How well do first-principles methods describe Ruddlesden–Popper Sr3Co2O5Cl2?

Lattice constant c
- experiment: 24.01 Å (diffraction)
- experiment: 23.875 Å (diffraction)
- calculated, rev-vdW-DF2: 24.12 Å
- calculated, DFT (PBEsol): 24.14 Å
- calculated, PBE+D3(BJ): 24.11 Å

Lattice constant a
- experiment: 3.914 Å (diffraction)
- calculated, PBE+D3(BJ): 3.838 Å
- calculated, rev-vdW-DF2: 3.833 Å
- calculated, DFT (PBEsol): 3.801 Å

Volume
- experiment: 15.33 Å³/atom (diffraction)
- experiment: 15.06 Å³/atom (diffraction)
- calculated, PBE+D3(BJ): 14.8 Å³/atom
- calculated, r2SCAN meta-GGA: 15.25 Å³/atom
- calculated, MACE-MPA-0 (machine-learned potential): 16.49 Å³/atom
- calculated, DFT (PBEsol): 14.53 Å³/atom
- calculated, rev-vdW-DF2: 14.77 Å³/atom
- calculated, r²SCAN+rVV10: 14.98 Å³/atom
- calculated, r²SCAN+U+rVV10: 14.88 Å³/atom